r2SCAN run on PdAu7 (space group Fm-3m) finished: average volume per atom = 17.2 Å3/atom
LDA run on orthorhombic MgZnBr4 (space group Cmmm, orthorhombic) finished: average volume per atom = 24.4 Å3/atom
r²SCAN+rVV10 run on α-GeSe, uniaxial [001] strain of -1.5% finished: average volume per atom = 23.6 Å3/atom; vs measured: unstrained GeSe (Pnma): volume 22.57 Å³/atom (diffraction)
LDA run on rutile MgF2, biaxially strained by -1.5% in the (001) plane finished: average volume per atom = 10.2 Å3/atom; vs measured: unstrained MgF2 (P42/mnm): volume 10.73 Å³/atom (diffraction)
PBEsol run on WSiC2 (space group P3m1) finished: average volume per atom = 11.5 Å3/atom
MACE-MPA-0 (machine-learned potential) run on orthorhombic Ga3P2As (space group C222, orthorhombic) finished: average volume per atom = 21.8 Å3/atom
PBE run on tetragonal MgCuPI (space group P4/mmm, tetragonal) finished: average volume per atom = 21.0 Å3/atom
PET-OMAD-S (machine-learned potential) run on tetragonal GeBi2Te4 (space group I-4m2, tetragonal) finished: average volume per atom = 32.3 Å3/atom; vs measured: GeBi2Te4 (R-3m): volume 29.61 Å³/atom (diffraction)